Calculations on Pd₇Al in #225 with GGA-PBEsol (remark: without LO-TO splitting) yield a highest optical phonon frequency at Γ of 252 cm^-1.
Calculations on AsGaO₂S in #99 with MACE-MPA-0 (machine-learned potential) (remark: without LO-TO splitting) yield a highest optical phonon frequency at Γ of 555 cm^-1.
Calculations on CrFeSi2 in Fm-3m with GGA-PBEsol (remark: without LO-TO splitting) yield a highest optical phonon frequency at Γ of 347 cm^-1.
With GGA-PBEsol, we obtain for YAuO₂ in #194 ((0001) plane strained biaxially by +0.5%) (remark: without LO-TO splitting) a highest optical phonon frequency at Γ of 683 cm^-1.
With GGA-PBEsol, we obtain for Hf₂GeAs₃ in #115 (remark: without LO-TO splitting) a highest optical phonon frequency at Γ of 214 cm^-1.
With GGA-PBEsol, we obtain for Ti₂MoIr₂CoAl₂ in #115 (remark: without LO-TO splitting) a highest optical phonon frequency at Γ of 360 cm^-1.
With CHGNet 0.3.0 (machine-learned potential), we obtain for La₂NiHfO₆ in #148 (remark: not the ground state; without LO-TO splitting) a highest optical phonon frequency at Γ of 677 cm^-1.
With PET-OMat-S (machine-learned potential), we obtain for Ti₄Au in #69 (remark: without LO-TO splitting) a highest optical phonon frequency at Γ of 263 cm^-1.
Calculations on Nb5WMo4 in P4/mmm with PET-OMat-S (machine-learned potential) (remark: without LO-TO splitting) yield a highest optical phonon frequency at Γ of 247 cm^-1.
Calculations on HgScAu in #189 with PET-OMat-S (machine-learned potential) (remark: without LO-TO splitting) yield a highest optical phonon frequency at Γ of 169 cm^-1.
Experiment gives COS (R3m) a highest zone-centre phonon of 2004 cm⁻¹ (film, 65 K, infrared transmission at normal incidence). Calculations on COS in #160 (0.5 GPa) with r²SCAN+D3(BJ) (remark: without LO-TO splitting) yield a highest optical phonon frequency at Γ of 2053 cm^-1.
With GGA-PBEsol, we obtain for Sn3CuAu2 in R-3c (remark: without LO-TO splitting) a highest optical phonon frequency at Γ of 208 cm^-1.
Calculations on ZnPb₃Se₂Te₂ in #160 with PET-MAD-S 1.6 (machine-learned potential) (remark: without LO-TO splitting) yield a highest optical phonon frequency at Γ of 152 cm^-1.
Calculations on NiAl7 in I4/mmm with MACE-MPA-0 (machine-learned potential) (remark: without LO-TO splitting) yield a highest optical phonon frequency at Γ of 324 cm^-1.
With PET-OMAD-S (machine-learned potential), we obtain for CaAg2SnS4 in I222 (remark: doubtful: it relaxed to a cell whose proportions differ from the given one's by over 8%; without LO-TO splitting) a highest optical phonon frequency at Γ of 342 cm^-1.
Calculations on Ca2Cd4Zn3Ga in P-4m2 with MACE-MPA-0 (machine-learned potential) (remark: without LO-TO splitting) yield a highest optical phonon frequency at Γ of 172 cm^-1.
Calculations on Hg₄AgAl₃ in #123 with HSE06 (remark: without LO-TO splitting) yield a highest optical phonon frequency at Γ of 182 cm^-1.
With optB88-vdW, we obtain for Cd₃SbI₃ in #221 (remark: without LO-TO splitting) a highest optical phonon frequency at Γ of 110 cm^-1.
Calculations on SrCa₂PbTe₄ in #10 with SevenNet-l3i5 (machine-learned potential) (remark: without LO-TO splitting) yield a highest optical phonon frequency at Γ of 167 cm^-1.
In the lab, unstrained Na4HgP2 (R-3m) shows a highest zone-centre phonon of 350 cm⁻¹ (powder, far-infrared absorption). Calculations on Na₄HgP₂ in #166 (ε_[0001] = -1.5%, uniaxial) with GGA-PBEsol (remark: without LO-TO splitting) yield a highest optical phonon frequency at Γ of 349 cm^-1.
With GGA-PBEsol, we obtain for TaNb2VN4 in Pmm2 (remark: without LO-TO splitting) a highest optical phonon frequency at Γ of 660 cm^-1.
With MACE-MPA-0 (machine-learned potential), we obtain for AuAlO₂ in #160 (remark: doubtful: it relaxed to a cell whose proportions differ from the given one's by over 8%; without LO-TO splitting) a highest optical phonon frequency at Γ of 792 cm^-1.
With SevenNet-0 (machine-learned potential), we obtain for Hf₃Ta₂C₃N₂ in #139 (remark: without LO-TO splitting) a highest optical phonon frequency at Γ of 622 cm^-1.
Calculations on C₅H₄N₂O₃S₂ in #2 (0.5 GPa) with rVV10 (remark: without LO-TO splitting) yield a highest optical phonon frequency at Γ of 3418 cm^-1.